Simulation summary

1. Sr2SnMoO6 in P21/c: r2SCAN+U and HSE06 electronic contribution to the dielectric constant 4.35, lattice contribution to the static dielectric constant 14.3, refractive index 2.09, double refraction 0.060, reflectance R (hν < E_g) 0.124, electronic polarizability α_e 16.5 Å³ per formula unit
2. zirconia in Pnma, no. 62: DFT (r2SCAN) phonon contribution to the Helmholtz free energy (T = 50 K) 71 meV per atom, phonon contribution to the Helmholtz free energy (T = 100 K) 70 meV per atom, phonon contribution to the Helmholtz free energy (T = 200 K) 63 meV per atom, phonon contribution to the Helmholtz free energy (T = 298 K) 49 meV per atom, phonon contribution to the Helmholtz free energy (T = 600 K) -29 meV per atom, phonon contribution to the Helmholtz free energy (T = 1000 K) -187 meV per atom
3. kagome CoSn: DFT (r2SCAN) enthalpy of formation 0.05 eV atom⁻¹; vs expt.: formation enthalpy = -30.1 kJ/mol, or -0.156 eV/atom (298 K)
4. Mg3Nb2O8 in C2/m: DFT (r2SCAN) mean optical dielectric constant 3.50, mean static relative permittivity ε_s 8.4, average polar optical phonon energy ħω_po 82 meV, average phonon energy ⟨ħω⟩ 49 meV
5. Ba4ZrSe6 in R-3c, no. 167: r2SCAN and r2SCAN+rVV10 electronic contribution to the dielectric constant 6.19, lattice contribution to the static dielectric constant 10.8, refractive index 2.49, double refraction 0.003, reflectance R (hν < E_g) 0.182, electronic polarizability α_e 52.6 Å³ per formula unit
6. double perovskite strontium magnesium tungstate in I4/m, no. 87, conduction-band electrons: HSE06 + spin-orbit coupling S (600 K, doping 1e+18 cm⁻³) -767 uV/K, S (600 K, doping 1e+19 cm⁻³) -569 uV/K, S (600 K, doping 1e+20 cm⁻³) -371 uV/K, S (600 K, doping 1e+21 cm⁻³) -180 uV/K
7. 6R-TaSe2 in R3m: r2SCAN+rVV10 phonon cut-off frequency ν_max 272 cm⁻¹, phonon band centre 159 cm⁻¹, Debye temperature Θ_D based on the mean phonon frequency ⟨ω⟩ 305 K, widest gap in the phonon density of states 27 cm⁻¹, ZPVE 29.6 meV per atom; vs expt.: TaSe2 (1T, commensurate CDW (star-of-David), triclinic AC stacking, P-1): Debye temperature = 206 K (single crystal, calorimetric, specific heat)
8. La3Ga4Cl in I4/mcm, no. 140: DFT (r2SCAN) phonon energy at which the cumulative resistivity at 77 K reaches 50% of its total 13 meV